DFT results

4H-BaRuO3 [P63/mmc], +2% biaxial strain in the (0001) plane
functional: DFT-PBEsol
lattice parameter along the a axis: 5.789 angstrom
c: 9.326 angstrom
density ρ: 7.029 g/cc
nearest-neighbor distance averaged over all atoms: 2.168 angstrom
min. O–1NN distance: 1.989 angstrom
longest O bond length in the first coordination shell: 1.992 angstrom
observed: unstrained BaRuO3 (4-layer polytype, P63/mmc): a = 5.729, c = 9.5 Å (single crystal, single-crystal X-ray diffraction)

Ni$_{3}$CoSi$_{2}$ [P2$_{1}$/m], +1.2% biaxial strain parallel to (001)
functional: DFT-PBEsol
lattice parameter along the a axis: 5.007 angstrom
b-axis lattice constant: 3.695 angstrom
c: 6.929 angstrom
density ρ: 7.543 g/cc
nearest-neighbor distance averaged over all atoms: 2.288 angstrom
min. Si–1NN distance: 2.260 angstrom

NbBSi$_{2}$ [R3m], +3% biaxial strain parallel to (0001)
functional: DFT-PBEsol
lattice parameter along the a axis: 3.212 angstrom
c: 18.96 angstrom
density ρ: 4.701 g/cc
nearest-neighbor distance averaged over all atoms: 2.307 angstrom
min. Nb–1NN distance: 2.325 angstrom
longest Nb bond length in the first coordination shell: 2.731 angstrom

Ti$_{3}$GeO$_{8}$ [Pm], uniaxially strained by +1% along [010]
functional: DFT-PBEsol
lattice parameter along the a axis: 5.893 angstrom
b-axis lattice constant: 3.764 angstrom
c: 8.769 angstrom
density ρ: 2.939 g/cc
nearest-neighbor distance averaged over all atoms: 1.823 angstrom
min. Ge–1NN distance: 1.754 angstrom

Ag$_{4}$NaBr$_{5}$ [C2/m], +0.8% biaxial strain parallel to (001)
functional: DFT-PBE
lattice parameter along the a axis: 13.84 angstrom
b-axis lattice constant: 4.210 angstrom
c: 10.09 angstrom
density ρ: 5.558 g/cc
nearest-neighbor distance averaged over all atoms: 2.901 angstrom
min. Ag–1NN distance: 2.874 angstrom

TaFe$_{3}$Na$_{2}$O$_{8}$ [C2/m]
functional: PBE+U
lattice parameter along the a axis: 10.84 angstrom
b-axis lattice constant: 6.235 angstrom
c: 6.267 angstrom
angle β between the conventional lattice vectors a and c: 125.2 degrees

SrHf7 [Pmm2], +0.75% biaxial strain in the (001) plane
functional: DFT-PBEsol
lattice parameter along the a axis: 3.214 angstrom
b-axis lattice constant: 10.33 angstrom
c: 5.627 angstrom
density ρ: 11.89 g/cc
nearest-neighbor distance averaged over all atoms: 3.097 angstrom
min. Hf–1NN distance: 3.027 angstrom

GaAlO3 [Cm], +2% uniaxial strain along [001]
functional: DFT-PBEsol
lattice parameter along the a axis: 11.93 angstrom
b-axis lattice constant: 2.983 angstrom
c: 5.837 angstrom
density ρ: 4.777 g/cc
nearest-neighbor distance averaged over all atoms: 1.833 angstrom
min. Ga–1NN distance: 1.824 angstrom

ordered In$_{1.5}$Ga$_{0.5}$O$_{3}$ [R3], +1% biaxial strain parallel to (0001)
functional: DFT-PBEsol
lattice parameter along the a axis: 5.446 angstrom
c: 14.09 angstrom
density ρ: 7.021 g/cc
nearest-neighbor distance averaged over all atoms: 2.059 angstrom
min. O–1NN distance: 1.983 angstrom
longest O bond length in the first coordination shell: 2.286 angstrom

Tl$_{4}$NiGd [Cmcm]
functional: PBE+U
lattice parameter along the a axis: 4.616 angstrom
b-axis lattice constant: 17.41 angstrom
c: 7.366 angstrom

FeSr$_{2}$Sb$_{2}$O$_{6}$ [I4/mmm]
functional: PBE+U
lattice parameter along the a axis: 3.811 angstrom
c: 22.82 angstrom

GaAl$_{2}$YN$_{4}$ [Cmmm], +1.5% biaxial strain parallel to (010)
functional: DFT-PBE
lattice parameter along the a axis: 6.285 angstrom
b-axis lattice constant: 8.524 angstrom
c: 3.186 angstrom
density ρ: 5.226 g/cc
nearest-neighbor distance averaged over all atoms: 2.103 angstrom
min. N–1NN distance: 2.014 angstrom

MoHfAg$_{2}$F$_{12}$ [Cmmm], uniaxially strained by +1% along [010]
functional: rev-vdW-DF2
lattice parameter along the a axis: 7.249 angstrom
b-axis lattice constant: 7.343 angstrom
c: 9.499 angstrom
density ρ: 4.717 g/cc
nearest-neighbor distance averaged over all atoms: 1.971 angstrom
min. Ag–1NN distance: 2.258 angstrom

Mo$_{2}$WS$_{6}$ [Cm]
functional: PBE+D3(BJ)
lattice parameter along the a axis: 12.14 angstrom
b-axis lattice constant: 3.154 angstrom
c: 9.439 angstrom
density ρ: 6.080 g/cc
nearest-neighbor distance averaged over all atoms: 2.400 angstrom
angle β between the conventional lattice vectors a and c: 120.9 degrees

BiSb3Te6 [Cm]
functional: PBE+D3(BJ)
lattice parameter along the a axis: 15.25 angstrom
b-axis lattice constant: 4.258 angstrom
c: 9.673 angstrom
density ρ: 7.107 g/cc
nearest-neighbor distance averaged over all atoms: 2.915 angstrom
angle β between the conventional lattice vectors a and c: 94.38 degrees

alpha-Ti [P6$_{3}$/mmc], -0.8% biaxial strain parallel to (0001)
functional: DFT-PBE
lattice parameter along the a axis: 2.915 angstrom
c: 4.680 angstrom
density ρ: 4.615 g/cc
nearest-neighbor distance averaged over all atoms: 2.883 angstrom
min. Ti–1NN distance: 2.883 angstrom
longest Ti bond length in the first coordination shell: 2.915 angstrom
observed: unstrained Ti (α, P63/mmc): a = 2.95 Å (298 K); unstrained Ti (α, hexagonal, P63/mmc): density = 4.5 g/cm³

Ni$_{8}$Mn$_{4}$Ho [Fmm2]
functional: DFT-PBE
lattice parameter along the a axis: 4.717 angstrom
b-axis lattice constant: 11.76 angstrom
c: 11.76 angstrom

Mn$_{5}$SbO$_{12}$ [C2/m], +2.4% biaxial strain parallel to (001)
functional: PBE+D3(BJ)
lattice parameter along the a axis: 5.220 angstrom
b-axis lattice constant: 9.042 angstrom
c: 9.042 angstrom
density ρ: 4.666 g/cc
nearest-neighbor distance averaged over all atoms: 1.962 angstrom
min. O–1NN distance: 1.952 angstrom

V$_{2}$H [I4$_{1}$/amd]
functional: DFT-PBE
lattice parameter along the a axis: 5.881 angstrom
c: 6.694 angstrom
density ρ: 5.904 g/cc
nearest-neighbor distance averaged over all atoms: 1.800 angstrom
min. H–1NN distance: 1.800 angstrom
longest H bond length in the first coordination shell: 1.800 angstrom
observed: a = 6.035 Å (β1, tetragonal, neutron diffraction)

goethite (HFeO$_{2}$) [Pnma], +3% biaxial strain parallel to (010)
functional: DFT-PBE
lattice parameter along the a axis: 10.32 angstrom
b-axis lattice constant: 2.977 angstrom
c: 4.795 angstrom
density ρ: 4.008 g/cc
nearest-neighbor distance averaged over all atoms: 1.441 angstrom
min. H–1NN distance: 0.985 angstrom
observed: HFeO2 (Pnma): a = 9.956, b = 3.021, c = 4.608 Å (295 K, on the paper's own axes); unstrained HFeO2 (α, goethite, Pnma): density = 4.2 g/cm³

ordered BaZr$_{0.5}$Ti$_{0.5}$O$_{3}$ [P4mm], -2% biaxial strain parallel to (110)
functional: DFT-PBEsol
lattice parameter along the a axis: 5.711 angstrom
c: 4.085 angstrom
density ρ: 6.358 g/cc
nearest-neighbor distance averaged over all atoms: 2.116 angstrom
min. Ti–1NN distance: 1.817 angstrom
longest Ti bond length in the first coordination shell: 2.000 angstrom

Ga$_{2}$TlLa$_{3}$Mg$_{3}$ [P$\bar{6}$]
functional: DFT-PBE
lattice parameter along the a axis: 7.714 angstrom
c: 4.696 angstrom
density ρ: 5.719 g/cc
nearest-neighbor distance averaged over all atoms: 3.065 angstrom

HgK$_{2}$O$_{2}$ [I4/mmm], uniaxially strained by +0.5% along [110]
functional: DFT-PBEsol
lattice parameter along the a axis: 3.901 angstrom
c: 13.93 angstrom
density ρ: 4.869 g/cc
nearest-neighbor distance averaged over all atoms: 2.238 angstrom
min. O–1NN distance: 1.980 angstrom
longest O bond length in the first coordination shell: 1.980 angstrom
observed: unstrained HgK2O2 (I4/mmm): a = 3.928, c = 13.88 Å (diffraction)

InAgAsCl [P3m1], -1% biaxial strain parallel to (0001)
functional: DFT-r2SCAN
lattice parameter along the a axis: 4.243 angstrom
c: 7.123 angstrom
density ρ: 4.979 g/cc
nearest-neighbor distance averaged over all atoms: 2.550 angstrom
min. Ag–1NN distance: 2.509 angstrom
longest Ag bond length in the first coordination shell: 2.738 angstrom